C$_{8}$H$_{18}$N$_{2}$Te$_{4}$ in C2/m was studied in HSE12s, where its calculated energy gap equals 1.2 eV. LiIrS$_{2}$ in P-3m1 was studied in TM, where its ΔH$_{f}$ equals -0.8 eV/atom. Within r2SCAN meta-GGA, Ba$_{4}$SbTe$_{2}$F in I4/mmm is found to have a mass density of 4.798 g/cm³, an average nearest-neighbor distance ⟨d$_{NN}$⟩ of 3.386 Å, a lattice constant a of 6.922 Å, a lattice parameter c of 13.66 Å and a F-site bond length averaged over the 6 nearest neighbours of 3.415 Å. K$_{6}$AsBi in P-6m2 ((10-10) in-plane biaxial strain of -0.5%) was studied in DFT-LDA, where its calculated energy gap equals 0.0 eV. RbIrSbO6 in P312 was studied in vdW-DF-C09, where its calculated energy gap equals 0.0 eV. Within PBEsol+D3, CsNa2As in Pmmn (remark: doubtful: the gap is so narrow that the bands may be inverted) is found to have an average electron effective mass of 0.09 mₑ. Within DFT (PBEsol), ordered MgSn$_{0.5}$Ge$_{0.5}$O$_{2}$ in Cm is found to have a cell volume per atom of 13 Å³ per atom. Within HSE06+D3(BJ), C$_{10}$H$_{2}$F$_{4}$O$_{2}$S in P-1 (under 1 GPa) is found to have a calculated E$_{g}$^dir of 4.383 eV. CdPbSeTe in P4/nmm was studied in HSE12s, where its calculated energy gap equals 0.5 eV. Cd2HgS2Se in Imm2 was studied in DFT (PBEsol), where its Debye characteristic temperature from elastic data equals 186.1 K. Ti3Mo3CN2 in P31m was studied in PET-OMat-S (machine-learned potential) (remark: without LO-TO splitting), where its highest Γ-point phonon frequency equals 652 cm⁻¹. Within HSE06 hybrid DFT, TiGa$_{3}$ in Pm-3m is found to have a cell volume per atom of 16 Å³ per atom. In experiments on TiGa3 (I4/mmm), the volume is 15.67 Å³/atom (diffraction).